First-principles data

Compound  Symmetry  Functional  Calculated Eg [eV]  experiment
La2AcTaNb2O12  Cc  DD-r²SCANH with spin-orbit coupling  5.19  -
thallium ruthenium oxide Tl2RuO4  Pnma  r²SCAN+U  1.33  -
B4P4H16F4  P1  r²SCAN+rVV10  5.94  -
calcium lead sulfide Ca3PbS4  I4/mmm  DD-RSH-CAM with spin-orbit coupling  1.55  -
magnesium iridium technetium oxide Mg2IrTcO6  P-1  DFT-r2SCAN  0.49  -
lithium vanadium oxide LiVO3  Pbcn  DFT-r2SCAN  3.49  LiVO3 (C2/c): band gap 3.1 eV (powder, 295 K, diffuse reflectance)
ZnBaOS  P63mc  TASK  3.85  ZnBaOS (Cmcm): band gap 3.9 eV (powder, diffuse reflectance)
vanadium osmium carbide V2Os6C  P-3m1  DFT-HSE06  0.00  -